Simulation summary

- goslarite (ZnSO₄·7H₂O): rev-vdW-DF2 B_0 28 GPa
- NbIr (P4/mmm): r2SCAN+rVV10 B_0 283 GPa; vs measured: bulk modulus 301 GPa (CuAu type)
- pyrite-type PtSb₂: RPBE B_0 97 GPa
- CeRhIn5 (P4/mmm): AM05 B_0 80 GPa; vs measured: bulk modulus 82.5 GPa (tetragonal HoCoGa5 type, single crystal, 300 K, resonant ultrasound spectroscopy)
- hcp Ru: HSEsol B_0 391 GPa; vs measured: bulk modulus 320.8 GPa (298 K, isothermal)
- Pb (Fm3̄m, no. 225): BEEF-vdW B_0 36 GPa; vs measured: bulk modulus 46 GPa (fcc)
- Rh (Fm-3m): rev-vdW-DF2 B_0 274 GPa; vs measured: bulk modulus 266.5 GPa (300 K)
- O'3-NaNiO₂ (C2/m, no. 12): PBE0, Reuss's bound, as under hydrostatic pressure B_0 123 GPa; vs measured: bulk modulus 119.6 GPa (monoclinic Jahn-Teller distorted layered, 290 K, high-pressure neutron powder diffraction)
- PbFeO(BO3) (Pnma): optB86b-vdW, Reuss's bound, as under hydrostatic pressure B_0 70 GPa
- cubic BN: optB88-vdW B_0 372 GPa; vs measured: bulk modulus 400 GPa (cubic)
- clausthalite (PbSe), lattice parameters and atomic positions from r2SCAN+rVV10: RPA B_0 56 GPa; vs measured: bulk modulus 54 GPa (cubic, from elastic constants)
- ZnAl₂O₄ spinel (Fd3̄m, no. 227): rev-vdW-DF2 B_0 196 GPa; vs measured: bulk modulus 211 GPa (polycrystal)
- CoCO₃ (R3̄c, no. 167): MS2 B_0 131 GPa; vs measured: bulk modulus 125 GPa (calcite structure, powder, 300 K, high-pressure energy-dispersive XRD)
- rock-salt TiC: LAK B_0 261 GPa; vs measured: bulk modulus 247 GPa (initial value from lattice parameter compression, shock-based marker pressure scale, high-pressure X-ray diffraction)
- fcc Ag: revPBE B_0 79 GPa; vs measured: bulk modulus 103.6 GPa (fcc, 298 K)
- CuSe₃Br (Pmna, no. 53): rVV10 B_0 24 GPa